Simulation summary

PBEsol gives monoclinic Li3NiIr5Zn (space group Cm, no. 8) a volume per atom of 13.0 Å3/atom. r2SCAN predicts that CoNi3Be5 (space group I4mm) has a volume per atom of 8.5 Å3/atom. r2SCAN gives cubic potassium tantalum oxide (space group Pm-3m, no. 221) a volume per atom of 12.7 Å3/atom. When it is measured, the volume is 12.69 Å³/atom (298 K, diffraction). r2SCAN gives monoclinic K2LiVO4 (space group C2/m, no. 12) a volume per atom of 15.0 Å3/atom. Experiment gives K2LiVO4 (C2/m) a volume of 15.24 Å³/atom (diffraction). r2SCAN gives rhombohedral YScSe2 (space group R-3m, no. 166) a volume per atom of 22.1 Å3/atom. r2SCAN+rVV10 gives monoclinic TiWMoO8 (space group P2_1, no. 4) a volume per atom of 11.5 Å3/atom. r2SCANh predicts that triclinic LaBiTc2O10 (space group P1, no. 1) has a volume per atom of 15.7 Å3/atom. r2SCAN predicts that trigonal HgSi18C18 (space group P3m1, no. 156) has a volume per atom of 10.7 Å3/atom.